First-principles data

BaPdInAl (R3m) by r²SCAN -> average volume per atom 27.3 Å3/atom
InAl₃P₂Sb₂ (Cm) by LDA -> average volume per atom 25.1 Å3/atom
cubic cadmium selenide (F-43m), +3% uniaxial strain along [111] by SevenNet-0 (machine-learned potential) -> average volume per atom 30.3 Å3/atom; vs expt.: unstrained CdSe (P63mc): volume = 28.05 Å³/atom (diffraction)
Ta₂Nb₃W (R-3m) by PET-OMat-S (machine-learned potential) -> average volume per atom 18.6 Å3/atom
Nb3MoS8 (R3m) by rVV10 -> average volume per atom 19.6 Å3/atom
Sc2ZnGeO6 (R3) by SevenNet-0 (machine-learned potential) -> average volume per atom 11.2 Å3/atom
tetragonal barium peroxide (I4/mmm), -2% uniaxial strain along [100] by PET-MAD-S 1.6 (machine-learned potential) -> average volume per atom 16.3 Å3/atom; vs expt.: unstrained BaO2 (I4/mmm): volume = 16.33 Å³/atom (diffraction)
BaV₂P₂ (I4/mmm) by GGA-PBEsol -> average volume per atom 19.0 Å3/atom
SrMgO₂ (P4/nmm) by optB88-vdW -> average volume per atom 13.8 Å3/atom
FeSnSi (I4/mmm) by PET-OMat-S (machine-learned potential) -> average volume per atom 15.8 Å3/atom
cinnabar-type CdTe (P3121) by PET-MAD-S 1.6 (machine-learned potential) -> average volume per atom 31.4 Å3/atom; vs expt.: CdTe (F-43m): volume = 34.01 Å³/atom (diffraction)
B2 CoFe (Pm-3m) by HSE -> average volume per atom 11.8 Å3/atom; vs expt.: volume = 11.66 Å³/atom (diffraction)